Simulation summary

We ran PET-MAD-S 1.6 (machine-learned potential) on Sn3Sb2Se6 (No. 162) and found that its lowest optical phonon at the zone centre (negative if imaginary) is -60.11 cm⁻¹.

When CoGa (Pm-3m) at ambient pressure is measured, the volume is 11.92 Å³/atom (diffraction). When B2 CoGa (Pm-3m) (at 20 GPa) is calculated with r2SCAN meta-GGA, the volume is 10.6 Å³/atom.

When Mo6RhPd (Pm-3) is calculated with DFT (PBEsol), the bulk modulus is 277 GPa.

When FeRe5 (No. 65) is calculated with r2SCAN meta-GGA (remark: doubtful: two programs disagree under PBEsol), the density of states within about 0.2 eV of the Fermi level is 0.712 states/eV per atom and the largest spin moment on one atom is 2.390 μB.

When C6Al2Cl10N2S4 (No. 2) (2 GPa) is calculated with BEEF-vdW, the calculated band gap is 0.85 eV.

We ran HSE06 hybrid DFT on MgSbTe2I (No. 12) and found that its calculated band gap is 1.75 eV.

We ran DFT (PBEsol) on MnNi2Al4 (R-3m) and found that its formation energy is -0.50 eV/atom.

When ordered Si0.5Ge0.3Sn0.2 (No. 8) (uniaxial [001] strain of -0.75%) is calculated with HSE06@PBE, the calculated band gap is 0.61 eV.

We ran SevenNet-l3i5 (machine-learned potential) on Pt2CoFe9 (No. 12) ((001) in-plane biaxial strain of +3%) and found that its energy relative to the unstrained cell is 17.53 meV/atom and its mean in-plane stress, positive in tension is 6.981 GPa.

We ran r2SCAN meta-GGA on ordered Cd0.8Zn0.2S (No. 119) (-2.4% biaxial (001) strain at constant perpendicular cell length) and found that its mean distance to the nearest neighbour is 2.449 Å, its shortest distance from S to its first shell of neighbours is 2.332 Å and its longest distance from S to its first shell of neighbours is 2.502 Å.

When Bi2Sn2Ca (No. 166) ((10-10) in-plane biaxial strain of -1%) is calculated with r2SCAN meta-GGA, the density of states within about 0.2 eV of the Fermi level is 0.067 states/eV per atom, the energy relative to the unstrained cell is 1.371 meV/atom and the mean in-plane stress, positive in tension is -0.695 GPa.

When Na2ThP2 (P-3m1) is calculated with r2SCAN meta-GGA, the bulk modulus is 51 GPa.